First-principles data

- CsGeSb [P3m1, no. 156]: DFT (PBEsol) (remark: without LO-TO splitting) top optical phonon 204 cm⁻¹
- TiZr<sub>3</sub>N [Pm-3m, no. 221]: SevenNet-l3i5 (machine-learned potential) (remark: without LO-TO splitting) top optical phonon 414 cm⁻¹
- Sc<sub>4</sub>Te<sub>3</sub>SeS<sub>3</sub> [C2, no. 5]: r2SCAN meta-GGA (remark: without LO-TO splitting) top optical phonon 326 cm⁻¹
- Mo2AlC [P63/mmc], on the lattice of Ta2AlC: DFT (PBEsol) (remark: without LO-TO splitting) top optical phonon 607 cm⁻¹
- ordered Mg<sub>0.6</sub>Zn<sub>0.4</sub>S [R3m, no. 160], keeping the Cd<sub>3</sub>Zn<sub>2</sub>S<sub>5</sub> lattice: DFT (PBEsol) (remark: without LO-TO splitting) top optical phonon 379 cm⁻¹
- indium orthovanadate [I4<sub>1</sub>/a, no. 88]: DFT (PBEsol) (remark: without LO-TO splitting) top optical phonon 814 cm⁻¹ [experiment: InVO4 (Cmcm): highest zone-centre phonon 918 cm⁻¹ (Raman)]
- PbTi<sub>2</sub> [Cmcm, no. 63]: DFT (PBEsol) (remark: without LO-TO splitting) top optical phonon 253 cm⁻¹
- WPt2Cu [P4/mmm], +0.75% biaxial strain in the (100) plane: EAM (force field) (remark: without LO-TO splitting) top optical phonon 197 cm⁻¹
- V<sub>2</sub>ZrC<sub>2</sub> [Immm, no. 71], keeping the TiV<sub>2</sub>C<sub>2</sub> lattice: DFT (PBEsol) (remark: without LO-TO splitting) top optical phonon 755 cm⁻¹
- MgCN2 [R-3m], +2% biaxial strain in the (11-20) plane: DFT (PBEsol) (remark: without LO-TO splitting) top optical phonon 2123 cm⁻¹
- ordered AlSb<sub>0.6</sub>As<sub>0.4</sub> [Cm, no. 8], biaxial ε<sub>∥</sub> = +0.75%, (001) plane: HSE06 hybrid DFT (remark: without LO-TO splitting) top optical phonon 347 cm⁻¹
- Al<sub>2</sub>Ag<sub>2</sub>Mg [C2/m, no. 12], under 1.5 GPa pressure: DFT (PBEsol) (remark: without LO-TO splitting) top optical phonon 350 cm⁻¹
- Ba2Zn2SnAs [P-6m2]: MACE-MPA-0 (machine-learned potential) (remark: without LO-TO splitting) top optical phonon 183 cm⁻¹
- RhCuMo<sub>2</sub> [P4/mmm, no. 123]: DFT (PBEsol) (remark: without LO-TO splitting) top optical phonon 236 cm⁻¹
- Ga<sub>3</sub>Cu<sub>2</sub>Y [P6/mmm, no. 191]: DFT (PBEsol) (remark: without LO-TO splitting) top optical phonon 286 cm⁻¹
- K<sub>2</sub>TeS<sub>2</sub> [Cmc2<sub>1</sub>, no. 36]: r2SCAN meta-GGA (remark: without LO-TO splitting) top optical phonon 339 cm⁻¹